Simulation summary

Within PET-OMAD-S (machine-learned potential), chalcopyrite BeN$_2$Si is found to have an atomic volume of 8.3 Å^3/atom. In the lab, BeN2Si (Pna21) shows a volume of 8.36 Å³/atom (diffraction).
Cd$_2$GaLiS$_4$ (I$\bar{4}$, #82) ((001)-plane biaxial strain: +3%) was studied in mBEEF, where its average electron effective mass equals 0.25 m0.
Within HSE, Ti5Ir (P4/mmm) is found to have a computed E$_{gap}$ of 0.00 eV.
HfN$_4$TiZr$_2$ (C2, #5) was studied in mBEEF (remark: doubtful: it includes the strain energy of another functional's geometry), where its E − E(Pmmm ordering) equals -8.115 meV atom⁻¹.